CuPd4O5 (space group C2/c) (temperature: 300) was studied in Boltzmann equation in r2SCAN+U (remark: without scattering by spins), where its r2SCAN+U direction-averaged lattice thermal conductivity κL at 300 K equals 54.1 W/(m K), its smallest principal value of the lattice thermal conductivity tensor at 300 K from the Boltzmann transport equation with r²SCAN+U equals 49.82 W/(m K) and its lattice thermal conductivity anisotropy κ_max/κ_min at 300 K (r2SCAN+U, BTE) equals 1.16.

Rb7Hf2Re3O12(BO3)4 (space group P3, No. 143) was studied in r2SCAN meta-GGA, where its total magnetic moment per atom equals 0.00 μ_B/atom.

Within HSE06 hybrid DFT, PbCO3 (space group P63mc) is found to have a calculated Eg^dir of 4.32 eV. As measured, PbCO3 (Pnma) has a band gap of 4.4 eV.

Within r2SCAN meta-GGA, NiV2O6 (space group P21/c, No. 14) (remark: without LO-TO splitting) is found to have a highest optical phonon frequency at Γ of 892 cm-1.

Na2Zn11Al6 (space group R-3m, No. 166) was studied in DFT (PBEsol), where its mass per unit volume equals 4.98 g/cm^3 and its N(EF) equals 0.27 per eV per atom.

Within PBEsol, with HSE06's band energies, ZnAl2SnAs4 (space group I-42m) (remark: not converged) is found to have a mobility of electrons along the unique axis c of a uniaxial crystal of 1200 cm²/(V s).

Within r2SCAN+U, Rh2WO6 (space group P42/mnm, No. 136) is found to have an electronic contribution to the dielectric constant of 10.44, a lowest optical phonon frequency at Γ of 94 cm-1 and an ω_max(Γ) with LO–TO splitting of 829 cm-1.

Ba3Pd2S (space group Cmmm, No. 65) (spin-orbit: if heavy) was studied in linear response in r2SCAN, where its EPC constant λ (r2SCAN, SOC-corrected where applicable) equals 0.15.

A (112) slab of KNbO2F (space group P4/mmm, No. 123) was studied in r2SCAN meta-GGA, where its work function φ equals 3.72 eV.

Within r2SCAN, from the Fermi surface, Mo2F (space group P-3m1) is found to have a mean plasma energy ħω_p of 7.44 eV.

Within r2SCAN's bands fitted to HSE06's (with spin-orbit coupling), ordered Na2In0.5Ga1.5BiSb7 (space group Pm, No. 6) (temperature: 600, bands: hse06, carriers: electrons, doping: 19) is found to have an Eg used (HSE06+SOC) of 0.48 eV.

Within r2SCAN meta-GGA, ScAl5N5 (space group P3m1) is found to have a bulk modulus K of 181 GPa.

Ti2Nb2W2Zn (space group R-3m) was studied in a learned potential, on a structure that the potential relaxed and DFT didn't, where its volume after relaxation with a machine-learning interatomic potential instead of DFT equals 16.36 Å3/atom, its E_f (MLIP energy and geometry, not DFT-relaxed) equals -0.002 eV per atom and its energy relative to competing phases from a machine-learning potential, on a geometry optimized with the potential but not with DFT equals 98 meV/atom.

Within HSE06 hybrid DFT, Cd2Te3O8 (space group C2) is found to have a calculated E_gap of 4.58 eV.

Within HSE06 with spin-orbit coupling, MgSnGe2Se4 (space group P-4m2, No. 115) is found to have a HSE06+SOC band gap of 0.00 eV and a topological gap (HSE06) of 0.00 eV.

Within r2SCAN meta-GGA, CuRhTe2 (space group P-3m1) is found to have a calculated E_gap of 0.00 eV.

Within r2SCAN meta-GGA, TlInSe2 (space group R-3m, No. 166) is found to have a bulk modulus K of 46 GPa.

Ag3In2V3O12 (space group Ia-3d, No. 230) (temperature: 300) was studied in Boltzmann equation in PET-MAD, on a structure that the potential relaxed and DFT didn't, where its fractional contribution of the wave-like channel to κph at T = 300 K from the BTE using a machine-learning potential (MLP) equals 52.24 %, its MLIP-BTE ratio of four-phonon to total scattering for heat-conducting modes at T = 300 K equals 10.6 %, its phonon mean free path at 50% cumulative lattice thermal conductivity at 300 K (BTE, machine-learning potential) equals 13.6 nm, its BTE-calculated a-axis lattice thermal conductivity κL at T = 300 K using a machine learning potential (MLP) equals 1.24 W/(m K), its κL along b at 300 K (BTE, MLIP) equals 1.24 W/(m K) and its lattice thermal conductivity κL in the c direction at 300 K from the phonon BTE with a machine learning interatomic potential equals 1.24 W/(m K).

Within r2SCAN meta-GGA, NiCuAl3Ge (space group R3m) is found to have a mass per unit volume of 5.00 g/cm^3, a decomposition energy (negative if stable) of 82 meV/atom and a N(EF) of 0.30 per eV per atom.

Within r2SCAN meta-GGA, a (110) slab of LaGa2N3 (space group Cmc21, No. 36) is found to have a surface energy per unit area of 1.20 J m-2.

Within r2SCAN meta-GGA, the (13-1) surface of YTiTaO6 (space group P21/c) is found to have a surface energy per unit area of 1.30 J m-2.

Within HSE06 hybrid DFT, MnSi3P5 (space group P1) is found to have a calculated Eg^dir of 1.87 eV.

Na5Ca2N (space group R-3m, No. 166) was studied in r2SCAN meta-GGA, where its total magnetic moment per atom equals 0.00 μ_B/atom.

KRuO3 (space group Pm-3m) was studied in r2SCAN+U, where its calculated Eg^dir equals 0.72 eV.

Zr3GeO8 (space group I-42m) was studied in r2SCAN, quasi-harmonic to first order, where its mean linear thermal expansion coefficient at 300 K from r2SCAN equals 6.2 ppm/K, its mean αL (r²SCAN, 300–1000 K) equals 7.5 ppm/K, its mode-averaged Grüneisen parameter at 300 K calculated with the r²SCAN functional equals 1.43 and its thermal pressure coefficient αK_T at 300 K calculated with r²SCAN equals 3.96 MPa/K.

WO3 (space group P31m, No. 157) was studied in r2SCAN meta-GGA, where its E_form equals -2.30 eV per atom. Experimentally, WO3 (P21/c) has a formation enthalpy of -842.9 kJ/mol, or -2.184 eV/atom.

Within r2SCAN+D4, Pt2Te3 (space group R-3m) is found to have a bulk modulus K of 61 GPa.

A (100) slab of orthorhombic VIr was studied in r2SCAN meta-GGA, where its work function φ equals 4.32 eV.

Mg7B10O2 (space group R-3m, No. 166) (spin-orbit: if heavy) was studied in r2SCAN meta-GGA, where its Allen-Dynes logarithmic average frequency ωln (r2SCAN, any SOC correction included) equals 62.4 meV, its intrinsic London penetration depth from r²SCAN, with any correction for spin-orbit coupling equals 56 nm, its coherence length ξ of the defect-free superconductor from r2SCAN, with any correction for spin-orbit interaction equals 46 nm, its relative spread of the superconducting gap over the Fermi surface (r2SCAN, with any SOC correction) equals 173 % and its λ⟨ω²⟩ (r2SCAN, with any SOC correction) equals 2907 meV².

Within HSE06+D3, SmScS3 (space group Pnma, No. 62) (remark: 4f moments left out) is found to have a total magnetic moment per atom of 0.00 μ_B/atom.

Within HSE06+D3, Na2S (space group P63/mmc, No. 194) is found to have a total magnetic moment per atom of 0.00 μ_B/atom.

Within HSE06 hybrid DFT, orthorhombic WO2 (space group Pnma, No. 62) is found to have an average volume per atom of 10.8 Å3/atom. In experiments on WO2 (P21/c), the volume is 11.09 Å³/atom (diffraction).